crystal, symmetry, case, theory, remark, result, experiment
AlB2N3, #115, +0.5% equibiaxial strain in (001), DFT-PBEsol, -, volume 7.3 Å³/atom, -
AlGa3Ca, #107, under 2 GPa, DFT-PBEsol, -, volume 19.3 Å³/atom, -
LaPd5P, P4/mmm, -, DFT-PBEsol, -, density of states within about 0.2 eV of the Fermi level 0.441 states/eV per atom; shear modulus (Hill average) 36.15 GPa; Young's modulus (Hill average) 100.4 GPa; elastic constant C11 203.3 GPa; elastic constant C12 149.5 GPa; elastic constant C13 105.7 GPa, -
CdAg2Ce, #225, in the unit cell of CeAg2In, DFT-PBEsol, -, density of states within about 0.2 eV of the Fermi level 2.405 states/eV per atom; mean Fermi velocity 1.531 10⁵ m/s; spin polarisation near the Fermi level 54.67 %; largest spin moment on one atom 0.621 μB, -
CaHgZnS3, P3m1, -, PET-OMAD-S+D3(BJ) (machine-learned potential), -, energy of formation -0.96 eV/atom, -
baddeleyite-type NbNO, -, -, DFT-PBEsol, -, lattice constant a 4.952 Å; lattice constant b 5.017 Å; lattice constant c 5.168 Å; density 6.455 g/cm³; mean distance to the nearest neighbour 2.004 Å; β of the conventional cell 99.96 °, "a = 4.97, b = 5.033, c = 5.193 Å (298 K, X-ray diffraction, on the paper's own axes)"
MoP2, Cmc21, -0.5% uniaxial strain along [100], DFT-r2SCAN, -, lattice constant a 3.147 Å; lattice constant b 11.21 Å; lattice constant c 5.007 Å; density 5.940 g/cm³; mean distance to the nearest neighbour 2.267 Å; shortest distance from Mo to its first shell of neighbours 2.479 Å, "MoP2 (Cmc21): a = 3.13, b = 11.12 Å (single crystal, single-crystal X-ray diffraction, on the paper's own axes)"
In2RaBr6, #146, -, HSE06+D3(BJ), -, lowest optical phonon at the zone centre (negative if imaginary) 24.46 cm⁻¹, -
GaTi3C, #63, -1.6% axial strain in the [001] direction, DFT-r2SCAN, -, lowest optical phonon at the zone centre (negative if imaginary) 140.2 cm⁻¹, -
Sc4YLa3Sb4, #107, strained +5.4% in shear between [001] and [100], PET-MAD-S 1.6 (machine-learned potential), -, lowest optical phonon at the zone centre (negative if imaginary) 65.95 cm⁻¹, -
AuRb2H5, #107, +3.6% equibiaxial strain in (001), DFT-PBEsol, without LO-TO splitting, top optical phonon 2026 cm-1, -
Al2Ga3TlP6, #156, -, GFN1-xTB (tight binding), -, volume 23.5 Å³/atom, -
Li3ErBi2, P-3m1, -, PET-OMat-S (machine-learned potential), -, lowest optical phonon at the zone centre (negative if imaginary) 64.77 cm⁻¹, -
RbCsNa2SeS, Imm2, -, DFT-HSE06, -, volume 31.0 Å³/atom, -
MgTi2Ta, Cmmm, on the lattice of MgSc2Ta, optB88-vdW, -, calculated band gap 0.00 eV, -
HgGeS, P3m1, -2.4% biaxial strain in the (0001) plane, BEEF-vdW, -, volume 29.0 Å³/atom, -
AgIn, Amm2, -, MS-PBEl, doubtful, density of states within about 0.2 eV of the Fermi level 0.358 states/eV per atom, -
CuKO, #139, -, DFT-r2SCAN, -, volume 19.5 Å³/atom, volume = 19.82 Å³/atom (diffraction)
AlB4N5, I-4m2, -1% uniaxial strain along [110], PET-MAD-S 1.6 (machine-learned potential), -, mean lattice thermal conductivity at 300 K 277.9 W/(m K); lattice thermal conductivity across the c axis at 300 K 343.0 W/(m K); mean lattice thermal conductivity at 300 K with a single isotope of each element 330.3 W/(m K), -
Al2Ga4N3P3, #156, -, HISS, -, mean electron mass 0.21 m_e, -
In2BC2, I4/mmm, -, PET-OMat-S (machine-learned potential), -, volume 13.9 Å³/atom, -
ordered Ba0.5Sr0.5PbO2, #65, -, MACE-MPA-0 (machine-learned potential), doubtful: the cell and its end members may not have kept one structure, energy of mixing from Ba3SrO4 and Pb3SrO4 in the Cmmm structure -21.72 meV/atom, -
ordered AsSeI0.25Br0.75, #8, -, MACE-MPA-0+D3(BJ) (machine-learned potential), -, shear modulus (Hill average) 10.13 GPa; Young's modulus (Hill average) 26.55 GPa; highest zone-centre vibration of the computed cell 249.5 cm⁻¹; energy of mixing from AsSeBr and AsSeI in the P21/m structure 0.781 meV/atom; Poisson's ratio (Hill average) 0.311, -
Ba3Be3AsP2H3, R3, -, DFT-PBEsol, -, energy of formation -0.73 eV/atom, -
Fe6SiGe2, #189, -, MACE-MPA-0 (machine-learned potential), -, elastic constant C44 71.28 GPa; Poisson's ratio (Hill average) 0.362; longitudinal speed of sound in a polycrystal 5.394 km/s; transverse speed of sound in a polycrystal 2.506 km/s; elastic Debye temperature 366.3 K, -
CdSb2S4, #12, -, vdW-DF-C09, -, energy of formation -0.55 eV/atom, -
PbLaRbF6, #143, -, DFT-PBEsol, -, lowest optical phonon at the zone centre (negative if imaginary) 24.65 cm⁻¹; mean electronic relative permittivity 2.962; long-wavelength refractive index (mean over directions) 1.721; birefringence (extraordinary less ordinary index) 0.031, -
PbSn6Si3, #160, -, DFT-PBEsol, -, lowest optical phonon at the zone centre (negative if imaginary) 20.69 cm⁻¹, -
Au2Pt2Mo, #164, -, DFT-PBEsol, -, bulk modulus 221 GPa, -
AlSiP, P3m1, -4.5% biaxial strain in the (0001) plane, rSCAN, -, volume 19.1 Å³/atom, -
TiRhCu, C2/c, +3% biaxial strain in the (010) plane, BLYP, -, volume 15.3 Å³/atom, -
spinel zinc gallate, -, +1.5% axial strain in the [110] direction, SevenNet-0+D3(BJ) (machine-learned potential), -, "energy relative to the unstrained cell 1.314 meV/atom; uniaxial stress, positive in tension 2.631 GPa", -